First-principles data

formula  space group  system  method  remark  result  experiment
wurtzite-stannite copper zinc tin sulfide  -  substitutional In impurity at the Sn site, 1-in-4 replacement  HSE06  doubtful  theoretical widest gap near the Fermi level 1.246 eV  -
palladium selenide (Pd3Se2)  Cmcm  (100) face, 7.1-Å-thick slab  HISS  doubtful: it includes the strain energy of another functional's geometry  surface energy 0.52 J/m2  -
URuGa  P31m  neutral Ga vacancy, 27-atom cell  PBEsol  -  density of states within about 0.4 eV of the Fermi level 1.841 states/eV per atom; spin polarisation near the Fermi level 28.96 %; largest spin moment on one atom 1.063 μB  -
MoIr2Co intermetallic  I4/mmm  neutral interstitial H atom, supercell size: 32 atoms, reference: pure elements  LDA  doubtful: it includes the strain energy of another functional's geometry  formation energy -0.35 eV  -
ReWCr10 intermetallic  P-1  -  PBEsol  -  theoretical band gap 0.00 eV  -
La2IrRhP2O2  P-4m2  -  r2SCAN  -  density of states within about 0.4 eV of the Fermi level 0.425 states/eV per atom  -
zinc blende cadmium selenide  F-43m  -  HSE06  -  electron effective mass 0.11 m_e  CdSe (F-43m): electron mass = 0.119 m_e (film, doped, 10.5 nm, 4.2 K, cyclotron resonance)
CsThS2F(010) surface  P21/m  8.4-Å-thick slab  HSE06  -  mean distance to the nearest neighbour 2.503 Å; distance between the film's outermost nuclei 9.051 Å; shortest distance between two atoms 2.150 Å  -
cobalt silicide (Co3Si)  Pmmn  -  HSEsol  -  theoretical band gap 0.00 eV  Co3Si (phase not stated): band gap = 0 eV (metallic, no gap)
calcium palladium germanide (CaPdGe)  P21/c  (010) face, 11.4-Å-thick slab  PET-MAD-S 1.6 (machine-learned potential)  -  surface energy 1.11 J/m2  -
Pt6Pd6S23Cl  Cm  -  LDA  doubtful: the moment doesn't fit the electron count, so bands are partly filled on this k-mesh  largest spin moment on one atom 0.096 μB  -
Cu2SnTe3  Cm  -  r2SCAN  -  lattice constant a 7.484 Å; lattice constant b 12.98 Å; lattice constant c 4.363 Å; density 6.059 g/cm³; mean distance to the nearest neighbour 2.610 Å; mean distance from Sn to its 4 nearest neighbours 2.826 Å  Cu2SnTe3 (cubic, F-43m): density = 6.29 g/cm³ (X-ray density, X-ray diffraction)
matlockite-type BaFI  P4/nmm  S substituting for I, 25% S  r2SCAN  -  net spin moment of the cell 1 μB; largest spin moment on one atom 0.522 μB  -
silicon diselenide  P21/c  substitutional S impurity at the Se site (site 3 of 4), 1-in-32 replacement  rVV10  -  substitution energy -0.53 eV  -
rock-salt ScSe  Fm-3m  Ti substituting for Sc, 1 in 16  r2SCAN  doubtful: the run may have ended in a false, metastable or unconverged electronic or spin state  net spin moment of the cell 0.016 μB; largest spin moment on one atom 0.007 μB  -
Ta4FeRh intermetallic  P4/mcc  -  PBEsol  -  bulk modulus 239 GPa  -
magnesium lead tin selenide (MgPbSnSe3)  P3m1  (11-20) face, 6.2-Å-thick slab  LDA  -  ionization potential 4.69 eV  -
WMoS4  Cmm2  sheet, 4 layers  r2SCAN+D3(BJ)  -  cleavage energy 0.45 J/m2  -
Li3Ba2NbN4  C2/c  (001) surface, 14.3 Å film  r2SCAN+SOC  -  electron affinity 1.06 eV  -
Au4Ag3Al intermetallic  P4/mmm  neutral Al antisite on the Au site (12-fold site), supercell size: 32 atoms, reference: pure elements  r2SCAN+D3(BJ)  doubtful: it includes the strain energy of another functional's geometry  formation energy -0.05 eV  -
Hf3Pt2NiAl3 intermetallic  P-62m  (10-10) face, 12.2-Å-thick slab  r2SCAN  -  work function 4.09 eV  -
ferrous fluoride  Pbcn  -  BEEF-vdW  not the ground state  magnetic moment 1.33 μB/atom  FeF2 (amorphous): saturation moment per atom = 1.3 μB (film, approximate; saturated at high field, below 21 K, magnetization)
lanthanum yttrium scandium oxide (LaY2ScO6)  Cm  (010) face, 3.7-Å-thick slab  HSE06  -  electron affinity 1.24 eV  -
1T'-TaTe2  C2/m  Sb substituting for Te (site 3 of 3), 1 in 18  r2SCAN+SOC  doubtful: it includes the strain energy of another functional's geometry  substitution energy 0.98 eV  -